DFT results

[r²SCAN+rVV10] Rb3Ce3InS8 in R-3m: μ_0M_s = 0.017 T, spin polarization P at the Fermi energy = 33 %
[r²SCAN] Sc2Co in I4/mmm: μ_0M_s = 0.20 T, spin polarization P at the Fermi energy = 98 %
[r²SCAN] Fe5B2P in I4/mcm: μ_0M_s = 1.67 T, spin polarization P at the Fermi energy = -50 % [measured: saturation moment per atom 1 μB (tetragonal Cr5B3 type, ceramic, 5 K, SQUID magnetometry)]
[r²SCAN+U] Ca2MnIrO6 in P2_1/c: μ_0M_s = 0.21 T, spin polarization P at the Fermi energy = 100 %
[r²SCAN] Nb2RuB2 in Immm: μ_0M_s = 0.045 T, spin polarization P at the Fermi energy = 6 %
[r²SCAN+rVV10] TlNp2Br8 in P-1: μ_0M_s = 0.25 T, spin polarization P at the Fermi energy = 100 %
[r²SCAN+U] Rb3NpF6 in P21/c: μ_0M_s = 0.21 T
[r²SCAN+rVV10] C26H16CuN4O4 in P-1: μ_0M_s = 0.022 T
[r²SCAN+U] V4O5F7 in P1: μ_0M_s = 0.058 T
[r²SCAN] Ni5As in Cmmm: μ_0M_s = 0.36 T, spin polarization P at the Fermi energy = -52 %
[r²SCAN+U] In2CrF5 in P-1: μ_0M_s = 0.26 T
[r²SCAN] La6RhAu2 in P2_1/c: μ_0M_s = 0.022 T, spin polarization P at the Fermi energy = -1 %
[r²SCAN] Y5Ga3 in C2/m: μ_0M_s = 0.023 T, spin polarization P at the Fermi energy = 7 %
[r²SCAN+U] apatite-type Ba5Mn3O12F: μ_0M_s = 0.064 T
[r²SCAN+U+rVV10] Hg3VO2F6 in C2/m: μ_0M_s = 0.069 T
[r²SCAN] MnNi2Cu in P4/mmm: μ_0M_s = 1.23 T, spin polarization P at the Fermi energy = -32 %
[r²SCAN+rVV10] Ba7BiS5 in Cmcm: μ_0M_s = 0.024 T, spin polarization P at the Fermi energy = 46 %
[r²SCAN] GdRh3 in P63/mmc: μ_0M_s = 1.18 T, spin polarization P at the Fermi energy = 3 %
[r²SCAN+rVV10] K3CeNp2Te6 in C2/m: μ_0M_s = 0.24 T
[r²SCAN] TaNb2Co9 in R-3m: μ_0M_s = 0.45 T, spin polarization P at the Fermi energy = -90 %
[r²SCAN+rVV10] C6H12CuN6O10 in P-1: μ_0M_s = 0.037 T
[r²SCAN+U] MnGaAm2O6 in P2_1/c: μ_0M_s = 0.79 T
[r²SCAN] CoPdSe3 in P-1: μ_0M_s = 0.13 T, spin polarization P at the Fermi energy = 8 %
[r²SCAN] Ca2CePuN4 in P2/m: μ_0M_s = 0.38 T
[r²SCAN+U] Mn3CrO8 in P6_3mc: μ_0M_s = 1.05 T
[r²SCAN+rVV10] C4H10Cl4O2W in Cc: μ_0M_s = 0.090 T
[r²SCAN+U] Sr2MnTiO6 in Pm-3m: μ_0M_s = 0.15 T
[r²SCAN+U] Cs3Ac3PuO8 in R-3m: μ_0M_s = 0.13 T
[r²SCAN+rVV10] C6H8FeN10O2S2 in C2/c: μ_0M_s = 0.13 T, spin polarization P at the Fermi energy = -100 %
[r²SCAN+U] Ca2ScCrO6 in P2_1/c: μ_0M_s = 0.10 T
[r²SCAN] La2AgIn in P4/mmm: μ_0M_s = 0.045 T, spin polarization P at the Fermi energy = -2 %
[r²SCAN+U+rVV10] W2NCl8 in P-1: μ_0M_s = 0.043 T